According to LAK, MgSnO2 in Imma, #74 (under uniaxial strain of -3.6% in the [010] direction) (remark: doubtful) has a directional harmonic mean hole mass ⟨1/mh*⟩⁻¹ of 0.862 m_e.
At the LAK level, spinel Lu2CdS4 (remark: doubtful: it includes the strain energy of another functional's geometry) shows a heat of formation of -2.02 eV per atom.
According to r2SCAN meta-GGA, niobium phosphide in I41md, #109 (remark: without LO-TO splitting) has an ω_max(Γ) of 389 1/cm. Measurements on it find a highest zone-centre phonon of 389.2 cm⁻¹ (non-centrosymmetric body-centred tetragonal (NbAs type), single crystal, 300 K, polarized micro-Raman).
According to GGA-PBEsol, MgZnO2 in R3m, #160 has a wavenumber of the lowest-lying optical phonon at the Brillouin zone centre (negative if imaginary) of 76.57 1/cm, an average electronic part of the relative permittivity of 3.912 and a n∞ (orientational average) of 1.978.
At the DFT-LDA level, AgPd2AuSn2 in P3m1, #156 (remark: doubtful: it includes the strain energy of another functional's geometry) shows a heat of formation of -0.24 eV per atom.
According to HSE06@PBE, a two-dimensional crystal of Mo2SSe3 (uniaxially strained by +3% along a shortest lattice vector) has a calculated band gap Eg of 2.01 eV.
According to GGA-PBEsol, Cd5S4Te in R-3m, #166 has a V/N of 21.1 Å3/atom.
At the PBE+SOC level, CaF2-type cobalt disilicide shows a mean density of states in a window of roughly ±0.2 eV centred on EF of 0.341 states/eV per atom and an average vF of 7.471 10⁵ m/s.
According to GGA-PBE, CoAuSn8 in C222 (remark: doubtful: it includes the strain energy of another functional's geometry) has a heat of formation of -0.05 eV per atom.
At the DFT-LDA level, YTaBr7Cl in P1 (remark: doubtful: it includes the strain energy of another functional's geometry) shows a heat of formation of -1.60 eV per atom.
According to PBE0@PBE, BeZnO2 in P3m1, #156 (+1.5% equibiaxial strain in (0001), other strain components zero) has a calculated direct band gap of 4.680 eV.
According to r2SCAN meta-GGA, TiRuIrAl in P4mm, #99 ((110) plane strained biaxially by +2.4%) has a wavenumber of the lowest-lying optical phonon at the Brillouin zone centre (negative if imaginary) of 125.1 1/cm.
According to PET-OMAD-S (machine-learned potential), Nb2O5 in Cmmm (-1% uniaxial strain along [001]) has a strain energy of 2.724 meV/atom and a uniaxial stress (+ tensile, − compressive) of -6.386 GPa.
At the GGA-PBE level, TiMoRe2 in Fm-3m, #225 (-3% equibiaxial strain in (110), other strain components zero) shows a ⟨dNN⟩ of 2.624 Å, a shortest bond length from Mo to its first coordination sphere of 2.626 Å and a longest Mo bond length in the first coordination shell of 2.678 Å.
At the PBE+D3 level, cesium telluride in P63/mmc, #194 shows a bulk modulus B of 13 GPa.
According to vdW-DF-C09, bismuth monoselenide in Fm-3m, #225 has a calculated band gap Eg of 0.00 eV.
At the PET-OMAD-S (machine-learned potential) level, ZrTaNbSi6 in P2, #3 shows a heat of formation of -0.62 eV per atom.
At the SCAN level, YRuBi in F-43m, #216 shows a V/N of 24.0 Å3/atom.
According to GGA-PBEsol, YSc4AlN6 in P4mm, #99 has a heat of formation of -1.81 eV per atom.
At the MACE-MPA-0 (machine-learned potential) level, La5AgPb3 in P63/mcm, #193 ((10-10) plane strained biaxially by +0.8%) shows a strain energy of 0.660 meV/atom and an average in-plane stress (σxx + σyy)/2 (tensile > 0) of 0.393 GPa.
According to r2SCAN meta-GGA, Ag2SnWO6 in R-3 has a calculated band gap Eg of 2.31 eV.
According to PET-OMAD-S+D3(BJ) (machine-learned potential), MoSTe in R3m, #160 has a V/N of 19.0 Å3/atom.
According to r2SCAN meta-GGA, germanium selenide in Ibam, #72 (at 2 GPa) has a V/N of 23.2 Å3/atom. In the lab, GeSe (Pnma) at ambient pressure shows a volume of 22.57 Å³/atom (diffraction).
At the GGA-PBE level, In3GaAsSb3 in Pmm2, #25 (strained +3.6% in shear between [100] and [010]) shows a strain energy of 1.918 meV/atom and a stress in shear of 0.530 GPa.